Formula  Symmetry  Case  Theory  Remark  Result  lab value
Fe<sub>2</sub>MoPt<sub>3</sub>  P4/mmm, #123  -1.6% biaxial strain in the (001) plane  BLYP  -  density of states within about 0.2 eV of the Fermi level 0.705 states/eV per atom; spin polarisation near the Fermi level -8.71 %; largest spin moment on one atom 2.825 μB  -
InSc<sub>3</sub>  Pm-3m, #221  -  r²SCAN  -  density 4.473 g/cm³; mean distance to the nearest neighbour 3.200 Å; lattice constant a 4.525 Å; mean distance from the In site to its 12 nearest neighbours 3.200 Å  a = 4.46 Å; InSc3 (hexagonal, P63/mmc): density 4.38 g/cm³
Ti5Au7  C2/m  -  PBEsol+DMFT  -  largest lasting moment of a d shell in the paramagnet 0.560 μB; largest instantaneous moment of a d shell 1.719 μB; mass enhancement of the quasiparticles 1.475  -
C<sub>8</sub>H<sub>21</sub>NO<sub>4</sub>S  P-1, #2  -  SevenNet-l3i5+D3(BJ) (machine-learned potential)  doubtful: the cell isn't fully relaxed  energy of formation -0.4 eV/atom  -
Li2SrPH  Cmcm  -  DFT-LDA  doubtful: it includes the strain energy of another functional's geometry  energy of formation -0.8 eV/atom  -
C<sub>6</sub>Mn<sub>23</sub>  Fm-3m, #225  at 1.5 GPa  r²SCAN  doubtful  net moment 1.1 μB/atom  -
Ba2BiBr  R-3m  -  GGA-PBEsol  -  volume 42 Å³/atom  -
In<sub>7</sub>Ir<sub>4</sub>Rh<sub>2</sub>Sn  Pm, #6  -  PET-OMat-S (machine-learned potential)  -  bulk modulus 113 GPa  -
HfZrO<sub>4</sub> (HZO)  Cmmm, #65  -  SCAN0  -  calculated smallest direct gap 6.424 eV  -
CsCu2P  I41/amd  at 1 GPa  HSE  -  change in volume -2.088 %  -
CoO (cobalt(II) oxide)  F-43m, #216  spins up-up-down-down  HSE  -  largest spin moment on one atom 2.340 μB  CoO (Fm-3m): ordered moment 3.8 μB (for Co, bulk)
SrTe<sub>6</sub>Zn<sub>5</sub>  C2/m, #12  -  HSE  -  calculated band gap 1.0 eV  -